According to PBE0@PBE, LiBaF3 (lithium barium fluoride) (space group Pm-3m) has a calculated E_gap of 9.7 eV. Experimentally, LiBaF3 (Pm-3m) has an optical gap of 10.08 eV (single crystal, VUV absorption edge).

According to GGA-PBEsol, β-cristobalite SiO2 (space group I-42d) (-4.5% biaxial strain in the (110) plane) has a longitudinal sound speed in the polycrystalline material of 5.080 km s⁻¹, a polycrystalline transverse sound velocity of 3.221 km s⁻¹ and a Debye characteristic temperature from elastic data of 438.8 K. In experiments on unstrained SiO2 (P3121), the transverse speed of sound is 4.05 km/s (Voigt-Reuss-Hill average of measured elastic constants). In experiments on unstrained SiO2 (alpha-quartz, P3121), the Debye temperature is 572 K (single crystal, 298 K, from elastic constants). In experiments on unstrained SiO2 (quartz, P3121), the longitudinal speed of sound is 5736 m/s.